[DSH] CaAgSI (R-3m): calculated minimum direct band gap = 3.514 eV
[r2SCAN+rVV10] Pb2ZnO2Cl2 (C2/m): calculated minimum direct band gap = 3.054 eV
[HSE06 hybrid DFT] Y4InGaN6 (P2/m): calculated minimum direct band gap = 2.170 eV
[TPSS] Sr2AuSb (Fm-3m): calculated minimum direct band gap = 0.714 eV
[HISS+SOC] CdGeP2 (I-42d), on the lattice of CdGeAs2: calculated minimum direct band gap = 1.220 eV [measured: unstrained CdGeP2 (I-42d): band gap 1.8 eV]
[rVV10] Hf2PtSe3Te3 (Cm), -1% uniaxial strain along [010]: calculated minimum direct band gap = 0.381 eV
[vdW-DF] Cs2RbInF6 (R-3): calculated minimum direct band gap = 5.339 eV
[HSE06 hybrid DFT] CsLiAu2F8 (Imm2): calculated minimum direct band gap = 4.299 eV, hole conductivity effective mass (directional harmonic mean) = 2.858 mₑ
[HSE06 hybrid DFT] MgZn2Se3 (P63mc): calculated minimum direct band gap = 2.677 eV
[HSE06 hybrid DFT] InAl3As4 (I-42m), on the lattice of InAl3P4: calculated minimum direct band gap = 2.061 eV
[HSE06 hybrid DFT] MgAg2GeS4 (P-42m): calculated minimum direct band gap = 1.835 eV
[GAM] Si3Ge7 (R3m), +2% biaxial strain in the (0001) plane (remark: doubtful: the gap is so narrow that the bands may be crossed or inverted): calculated minimum direct band gap = 0.116 eV
[r2SCANh] NaGaGeSeS3 (P1): calculated minimum direct band gap = 3.646 eV
[HSE06 hybrid DFT] Pb2Cd2S3Te (Pm), +4.5% uniaxial strain along [010], other dimensions held: calculated minimum direct band gap = 2.144 eV, strain-induced change in total energy = 9.772 meV/atom, uniaxial stress (tension positive) = 2.233 GPa
[GW (G₀W₀@PBEsol)] ScB3N4 (P-43m): calculated minimum direct band gap = 4.526 eV
[PBEsol0] ZnSc2ZrN4 (I-4): calculated minimum direct band gap = 4.612 eV